Computed values

N4 Nb1 O4 Ta3 (Cm, No. 8) | MACE-MPA-0 (machine-learned potential) | volume per atom 14.0 Å³ per atom
NiAs-type TiS, +0.5% [0001] uniaxial strain | LDA | volume per atom 14.0 Å³ per atom; vs measured: unstrained TiS (P63/mmc): volume = 15.18 Å³/atom (diffraction)
Cr3 N8 Nb2 Ti3 (Pm, No. 6) | MACE-MPA-0 (machine-learned potential) | volume per atom 9.4 Å³ per atom
Co1 V3 (Pm$\bar{3}$n, No. 223), ε$_{biax}$ = +1.6% in the (001) plane | PBEsol | volume per atom 12.5 Å³ per atom
Fe1 Ni6 Pt1 (Pmm2, No. 25), ε$_{biax}$ = +1.5% in the (001) plane | EAM (force field) | volume per atom 11.3 Å³ per atom
tetragonal LaOCl (P4/nmm) | PBE | volume per atom 19.9 Å³ per atom; vs measured: volume = 19.46 Å³/atom (diffraction)
Bi2Sb2Se3STe2 (Pm) | LDA | volume per atom 27.8 Å³ per atom
Al1 Ga1 In2 O6 (R3, No. 146), +1.5% [0001] uniaxial strain | MACE-MPA-0 (machine-learned potential) | volume per atom 11.2 Å³ per atom